Simulation summary

crystal & space group & case & functional & remark & ω_max(Γ) [cm⁻¹] & measured \\
\hline
Ru5Ge & P2/m & +2% uniaxial strain along [010] & HSE & without LO-TO splitting & 271 & - \\
ordered GaAs₀.₈Sb₀.₂ & R3m & lattice parameters set to In₅As₄Sb values & SevenNet-0 (machine-learned potential) & without LO-TO splitting & 181 & - \\
SrOBr & C2/m & under 1.5 GPa pressure & r2SCAN+D3(BJ) & without LO-TO splitting & 834 & - \\
ordered Hf₀.₅Zr₀.₅O₂ & I4̄m2 & - & r²SCAN & without LO-TO splitting & 637 & - \\
CuSi₂P₃ & Imm2 & -2% (100) biaxial strain & GGA-PBEsol & without LO-TO splitting & 537 & - \\
InGa₂AlSb₄ & I4̄ & +2% axial strain in the [110] direction & PET-MAD-S 1.6 (machine-learned potential) & without LO-TO splitting & 295 & - \\
AcAgOTe & P4/nmm & - & vdW-DF-cx & without LO-TO splitting & 389 & - \\
Au₂O₃ & Fdd2 & - & r²SCAN & without LO-TO splitting & 618 & - \\
ilmenite-type MgGeO3 & R-3 & +1.5% biaxial strain in the (10-10) plane & MACE-MPA-0+D3(BJ) (machine-learned potential) & without LO-TO splitting & 665 & unstrained MgGeO3 (R-3): highest zone-centre phonon = 719 cm⁻¹ (powder, 293 K, Raman spectroscopy) \\
AlLa₂ & P4/mmm & - & GGA-PBEsol & without LO-TO splitting & 204 & - \\
FePtMnNi₅ & P4/mmm & - & GGA-PBEsol & without LO-TO splitting & 277 & - \\
Cu₂SnS₃ & Imm2 & -1% (001) biaxial strain & r²SCAN & without LO-TO splitting & 355 & - \\
WPd₄ & I4/mmm & - & MACE-MPA-0 (machine-learned potential) & without LO-TO splitting & 201 & - \\
ZrNb₃C₃ & R3m & - & GGA-PBEsol & without LO-TO splitting & 666 & - \\
BaPt2Li4 & I4/mmm & - & HSE & without LO-TO splitting & 423 & - \\
Pt2AgGa2 & P-3m1 & - & HSE & without LO-TO splitting & 207 & - \\
WSi₅C₆ & P3m1 & - & PET-MAD-S 1.6 (machine-learned potential) & without LO-TO splitting & 887 & - \\
Ti2TaSi3 & P2/m & - & GGA-PBEsol & without LO-TO splitting & 362 & - \\
HfTiZrSn & P4mm & - & HSE & without LO-TO splitting & 218 & - \\
KCdSbCl6 & P312 & -3% biaxial strain in the (0001) plane & SevenNet-0+D3(BJ) (machine-learned potential) & without LO-TO splitting & 251 & - \\
Ru2C & Pnnm & - & GGA-PBEsol & without LO-TO splitting & 647 & - \\
chalcopyrite In₀.₅Ga₀.₅P & - & - & GGA-PBEsol & without LO-TO splitting & 369 & In0.5Ga0.5P (alloy, F-43m): highest zone-centre phonon = 372 cm⁻¹ (infrared transmission) \\
SbAl₃As₄ & P3m1 & - & GFN1-xTB (tight binding) & without LO-TO splitting & 362 & - \\
kyawthuite (SbBiO₄) & - & - & r²SCAN & without LO-TO splitting & 678 & highest zone-centre phonon = 783 cm⁻¹ (powder, Raman) \\
Ta4NbW5 & P4/mmm & - & GGA-PBEsol & without LO-TO splitting & 245 & - \\
ordered NbS₁.₂₅Se₀.₇₅ & P3m1 & - & HSE06+D3(BJ) & without LO-TO splitting & 413 & - \\
BaSr₄N₂O₂ & C2/m & - & r2SCAN+D3(BJ) & without LO-TO splitting & 452 & - \\
Ba₂Li₃Ge & R3̄m & - & HSE & doubtful: it relaxed to a cell whose proportions differ from the given one's by over 8%; without LO-TO splitting & 323 & - \\
K₂TaNb₅O₁₆ & P1 & - & SevenNet-0 (machine-learned potential) & without LO-TO splitting & 864 & - \\
CaMg2P2 & P-3m1 & - & PET-OMat-S (machine-learned potential) & without LO-TO splitting & 317 & - \\
Sb3Se2 & R-3m & -3.6% biaxial strain in the (0001) plane, other dimensions held & LDA & without LO-TO splitting & 190 & - \\
B3 BeS & - & -1% (110) biaxial strain & HSE & without LO-TO splitting & 598 & - \\